DFT results

crystal & symmetry & case & measured & method & remark & result \\
\hline
GaAl3As4 & R3m & (11-20) surface & - & r²SCAN & - & ionization potential (IP) 5.50 eV \\
Ti3B2C2 & R-3m & - & - & GGA-PBEsol & - & magnetic moment 0.00 μB per atom \\
YMg$_3$Pd$_4$GeSb$_3$ & P$\bar{4}$3m & - & - & r2SCAN+rVV10 & - & a* − b* 34 \\
InGeTe2 & P21/c & (021) surface & - & r2SCAN+rVV10 & - & surface energy 0.28 J/m² \\
MgSn3 & Pm-3m & - & - & r²SCAN & - & formation energy 0.09 eV/atom \\
yttrium zirconium oxide YZr$_9$O$_{20}$ & P1 & - & - & r²SCAN & - & volume per atom 11.6 Å³/atom \\
barium strontium indium iodide BaSrIn$_4$I$_8$ & I$\bar{4}$ & - & - & r2SCAN+rVV10 & - & calculated bandgap energy 2.62 eV \\
ZnS2 & Pa-3 & - & - & HSE & without LO-TO splitting & highest phonon wavenumber at q = 0 (without LO–TO splitting) 526 cm-1 \\
CaLa$_2$Si$_2$S$_2$ & R$\bar{3}$m & spin-orbit: if heavy & - & phonons alone in r2SCAN, at 300 K & - & phonon-limited electrical resistivity at 300 K (r2SCAN, including any spin-orbit correction) 34.41 uOhm cm; electron MFP at 300 K (r²SCAN, incl. SOC correction if any) 8.8 nm \\
tin germanide SnGe & F$\bar{4}$3m & (100) surface plane & - & r²SCAN & - & surface energy 0.84 J/m² \\
intermetallic Mn$_7$Co & Im$\bar{3}$m & - & - & r2SCAN, for the best-conducting or the mean polarisation & above a zero of ε1 at 1.55 eV that is too damped to count & energy of the lowest-lying plasmon mode for the most conducting or the mean polarization 15.27 eV \\
Ag$_6$GeO$_4$(SeO$_4$) & I4$_1$/amd & - & - & r2SCAN+rVV10 & - & modulus of rigidity 24 GPa; Young's modulus 65 GPa \\
BiMnTiO5 & Pbam & - & - & r2SCAN+U & - & density ρ 6.69 g/cm³; decomposition energy (negative if stable) -3 meV per atom \\
Nb6AlSn & Pm-3 & (100) surface & - & GGA-PBEsol & - & surface energy 2.18 J/m² \\
praseodymium tantalum oxide PrTaO$_4$ & C2/c & - & - & HSE & - & formation energy -3.31 eV/atom \\
KFe$_3$Ti$_3$NbO$_{12}$ & R3 & - & - & HSE06, on the structure from r2SCAN+U, of the electrons alone, at long wavelengths & - & refractive index n 2.389; optical anisotropy Δn 0.035 \\
wurtzite BeO & P63mc & temperature: 300 & thermal conductivity 370 W/(m K) (bromellite, in the basal plane) & HSE & - & highest principal lattice thermal conductivity at 300 K from the Peierls–Boltzmann equation with the HSE06 hybrid functional 390.26 W m-1 K-1; average lattice thermal conductivity without isotope scattering at 300 K from the Boltzmann transport equation using HSE06 396.25 W m-1 K-1; relative contribution of four-phonon processes to the scattering of heat-carrying modes at 300 K, from the Boltzmann transport equation with HSE06 4.9 %; κ-weighted median phonon MFP (HSE06, BTE, 300 K) 104.6 nm; a-axis lattice thermal conductivity at 300 K (BTE, HSE06) 390.26 W m-1 K-1; HSE06 phonon thermal conductivity in the b direction at 300 K from Boltzmann transport theory 390.26 W m-1 K-1 \\
lithium thorium arsenide Li$_2$ThAs$_2$ & P$\bar{3}$m1 & - & - & r²SCAN & - & density ρ 5.87 g/cm³; decomposition energy (negative if stable) -45 meV per atom; E$_{coh}$ 4.18 eV/atom \\
LiNbO3-type MgTiO$_3$ & R3c & - & - & a switching path (energies and Berry phases in r2SCAN) & - & intrinsic coercive electric field E$_c$ 23.8 MV/cm \\
orthorhombic CaNbO$_3$ & - & - & - & r2SCAN+rVV10 & - & formation energy -3.12 eV/atom \\
hafnium oxide HfO$_2$ & Pa$\bar{3}$ & - & HfO2 (monoclinic, P21/c): band gap 5.7 eV & HSE & - & calculated bandgap energy 5.54 eV \\
CuAl2O4 & I41/amd & - & CuAl2O4 (Fd-3m): volume 9.33 Å³/atom (diffraction) & r2SCAN+U & - & volume per atom 9.3 Å³/atom \\
ZnGa$_2$SiN$_4$ & I$\bar{4}$ & temperature: 600, bands: hse06, doping: 21 & - & Boltzmann transport at a constant relaxation time (r2SCAN's bands fitted to HSE06's, with spin-orbit coupling) & - & (S²σ)_max for hole doping (CRTA, τ = 10 fs, T = 600 K) 61.7 μW/(cm K²); p-type PF_max (best axis, 600 K, τ = 10 fs) 74.6 μW/(cm K²); p-type power factor anisotropy at 600 K (best-axis peak over worst-axis value at the same doping) 2.0 \\
Ag & Pnnm & - & Ag (Fm-3m): volume 17.05 Å³/atom (293 K, diffraction) & GGA-PBEsol & - & volume per atom 16.8 Å³/atom \\
sodium silver antimonide Na$_2$AgSb & Cmcm & temperature: 600, bands: hse06, carriers: electrons, doping: 19 & - & strained cells' stresses (r2SCAN+rVV10) & - & input longitudinal modulus for the AMSET calculation 51 GPa \\
TeSe$_2$ & C2/m & - & - & r2SCAN+rVV10 & - & formation energy 0.01 eV/atom \\
MgZrTiB6 & P6mm & - & - & r²SCAN & - & modulus of rigidity 172 GPa; Young's modulus 403 GPa \\
Sn$_2$OIF & P2$_1$/m & - & - & r²SCAN & - & density ρ 5.68 g/cm³; decomposition energy (negative if stable) 52 meV per atom; E$_{coh}$ 3.69 eV/atom \\
ZnWN2 & P63mc & - & - & HSE & - & formation energy -0.32 eV/atom \\
InSb3O6 & Pbca & - & - & HSE & - & calculated bandgap energy 2.54 eV \\
AgAlSe2 & P212121 & - & - & r²SCAN & - & bulk modulus 54 GPa \\
Pb3MoO6 & P-1 & - & - & r²SCAN & - & volume per atom 18.2 Å³/atom \\